Computed values

Compound  Symmetry  System  Functional  Remark  Result  measured
ZrF4  Ccce  atomically thin sheet, 1-layer-thick film  r2SCAN+D3(BJ)  -  directionally averaged hole effective mass (harmonic mean) 1.935 m₀  -
SrTa4O11  P6322  Ta-site Zr (ZrTa) (site 2 of 2), substitution level 1/8  mBEEF  -  net spin magnetic moment per cell 1.001 μ_B; largest atomic spin magnetic moment 0.407 μ_B  -
Na4OI2  I4/mmm  -  r2SCAN+D4  -  average volume per atom 24.2 Å3/atom  volume 25.03 Å³/atom (diffraction)
La6Cu3Zn11InGa9  P2  -  r2SCAN  doubtful: the average over energy may be far from the value at the Fermi level itself, and can even change the other way  N(E) within ~0.4 eV of EF 0.394 states/eV per atom  -
Sr2Ag3GaAl4  P-4m2  neutral Ga interstitial (Ga(i)), 30 atoms per supercell  r2SCAN  -  N(E) within ~0.4 eV of EF 0.380 states/eV per atom  -
RhBi4  C2/m  neutral interstitial N atom (N(i)), 30 atoms per supercell  PBEsol  -  N(E) within ~0.4 eV of EF 0.505 states/eV per atom  -
Rh2Pd  P-3m1  (0001) surface, 13.2 Å film  HISS+SOC  -  WF 4.92 eV  -
KNaSn2Cl6  R3  neutral Sn interstitial, 30-atom cell  vdW-DF3-opt2  -  computed max. energy gap near EF 1.433 eV; computed HOMO-LUMO energy gap ΔEHL 1.433 eV  -
Ni2AgAl3(110)  P4/mmm  t_film = 4.1 Å  r2SCAN+rVV10  doubtful  N(E) within ~0.2 eV of EF 0.494 states/eV per atom  -
CaVAs2O8  C2/m  -  MACE-MPA-0 (machine-learned potential)  without LO-TO splitting  ω_max(Γ) 876 cm^-1  -
FrNa2Cu3P2  R-3m  neutral P antisite on the Cu site (PCu), 32-atom cell, chemical potentials of the pure elements  PET-MAD-S 1.6 (machine-learned potential)  -  E_f 1.16 eV  -
Rb2MoO2S2  C2/c  Mo-site Nb (NbMo), substitution level 1/4  TASK  -  net spin magnetic moment per cell 1.005 μ_B; largest atomic spin magnetic moment 0.320 μ_B  -
Sc2IrCo  Fm-3m  neutral Sc vacancy (VSc), 32 atoms per supercell  HSE06  doubtful  net spin magnetic moment per cell 4.835 μ_B  -
IrNi4Zn5  P4/mmm  (110) surface, 8.3 Å film  PBEsol  -  surface energy per unit area 1.76 J/m^2  -
Ca3MgPd8  R3m  Ca-site Ti (TiCa) (next to 3 Ca, 1 Mg and 12 Pd), substitution level 1/12  r2SCAN  -  N(E) within ~0.4 eV of EF 0.558 states/eV per atom; spin polarization near the Fermi level 1.84 %; net spin magnetic moment per cell 1.487 μ_B; largest atomic spin magnetic moment 1.058 μ_B  -
Ba2SrSb2  P-3m1  -  SevenNet-0 (machine-learned potential)  -  elastic constant C44 9.53 GPa; Poisson's ratio (Hill) 0.380; polycrystalline longitudinal sound velocity 2.625 km/s; S-wave velocity of the polycrystalline material 1.154 km/s; Debye temperature (elastic) 109.9 K  -
hexagonal ZrO  P-62m  -  LDA  -  computed band-gap energy 0.00 eV  -
AgAu2InSb2  P-4m2  neutral Au vacancy (VAu), 24-atom cell, chemical potentials of the pure elements  HSE06  doubtful: it includes the strain energy of another functional's geometry  E_f 0.54 eV  -
Ti2NbCN2  I4mm  -  HSE06  -  N(E) within ~0.2 eV of EF 0.273 states/eV per atom  -
Cd3ZnSTe3(11-20)  R3m  t_film = 4.4 Å  HSE12  -  computed band-gap energy 3.18 eV  -
ScZrAl(100)  I4mm  t_film = 11.0 Å  HSE06  -  computed band-gap energy 0.00 eV  -
double perovskite MgLa2PtO6(010)  -  t_film = 11.3 Å  r2SCAN  -  computed band-gap energy 0.82 eV  -
Y8C4Bi(110)  C2/m  t_film = 10.4 Å  optB88-vdW  doubtful: it includes the strain energy of another functional's geometry  surface energy per unit area 1.41 J/m^2  -
Tl2Sn2S3  C2/c  -  r2SCAN  -  computed max. energy gap near EF 1.004 eV; computed HOMO-LUMO energy gap ΔEHL 1.004 eV  -
Ca2Pd7GaP3  I-4m2  -  HSE06  -  N(E) within ~0.4 eV of EF 0.308 states/eV per atom  -
Au4Cu  I4/mmm  (110) surface, 8.1 Å film  r2SCAN  -  surface energy per unit area 1.16 J/m^2  Cu0.2Au0.8 (alloy): mean surface energy 1.14 J/m² (1123 K)
TaMoS4  R3m  -  rVV10  -  N(E) within ~0.4 eV of EF 0.358 states/eV per atom  -
In3BiSe  P21/m  (100) surface, 6.5 Å film  PBEsol+D3(BJ)  doubtful: it includes the strain energy of another functional's geometry  surface energy per unit area 0.60 J/m^2  -
TaGe  P213  -  PBEsol  -  N(E) within ~0.4 eV of EF 0.379 states/eV per atom  -
CaLaAgTe3  P21/m  -  r2SCANh  -  computed band-gap energy 1.50 eV  -
Y4Sn3  I-43d  -  r2SCAN  -  lattice constant a 9.301 Å  -
Y2AgSn  P4/mmm  -  optB88-vdW  -  N(E) within ~0.4 eV of EF 0.803 states/eV per atom; Hill-averaged shear modulus GH 23.66 GPa; Hill-averaged Young's modulus 63.12 GPa; elastic constant C11 97.40 GPa; elastic constant C12 36.17 GPa; elastic constant C13 56.16 GPa  -